Simulation summary

According to r2SCAN, K$_{4}$CuNiF$_{8}$ (P4/mmm, No. 123) has a net spin moment of 0.2 μB/atom.
At the HSE06 level, Mg$_{2}$Cd$_{2}$SeTe$_{3}$ (Amm2, No. 38) (under uniaxial strain of +2% in the [001] direction, other dimensions fixed) shows a theoretical band gap of 1.9 eV.
At the EAM (force field) level, fcc Cu (+1% isotropic strain within the (001) plane) shows a V/N of 12 Å3/atom. Experiment gives unstrained Cu (Fm-3m) a volume of 11.81 Å³/atom (diffraction).
According to PBEsol, SnWO$_{5}$ (Cm, No. 8) (+1.5% isotropic strain within the (001) plane) has a theoretical band gap of 2.2 eV.
According to PBE+D3, Al$_{4}$B$_{3}$P$_{7}$ (Cm, No. 8) (remark: doubtful) has an electron effective mass of 0.33 m0.
At the PBE level, K$_{2}$CdSiSe$_{4}$ (I-4, No. 82) (uniaxial [110] strain of +1.5%) shows a V/N of 31 Å3/atom.
At the PBEsol level, TaWMoN$_{3}$ (P-6m2, No. 187) shows a D(E) averaged from about 0.4 eV below to about 0.4 eV above E$_{F}$ of 0.435 states/eV per atom.
According to PBEsol, MgZn$_{5}$STe$_{5}$ (P3m1, No. 156) (fixed CdZn$_{5}$STe$_{5}$ cell) has a stiffness matrix element C33 of 96.87 GPa, a stiffness matrix element C44 of 15.61 GPa, a Poisson's ratio ν$_{H}$ in the Hill approximation of 0.318, a longitudinal acoustic velocity (polycrystalline average) of 3.807 km/s, a speed of sound (shear waves, polycrystal) of 1.967 km/s and a Debye temperature from elastic constants of 217.6 K.
At the PBEsol level, SnPSe$_{3}$ (P2$_{1}$/c, No. 14) (remark: doubtful: it includes the strain energy of another functional's geometry) shows a formation energy of -0.2 eV/atom.
According to mBJ, NaAg$_{2}$SbS$_{4}$ (I-42m, No. 121) has a theoretical band gap of 1.5 eV.
According to MACE-MPA-0 (machine-learned potential), BaCaZr$_{2}$O$_{6}$ (Amm2, No. 38) (remark: without LO-TO splitting) has a maximum zone-center phonon frequency (no LO-TO splitting) of 757 1/cm.
At the PBE+U level, Lu$_{4}$GdNi$_{19}$B$_{6}$ (P6/mmm, No. 191) shows a lattice constant a of 4.929 Å and a c-axis lattice parameter of 16.98 Å.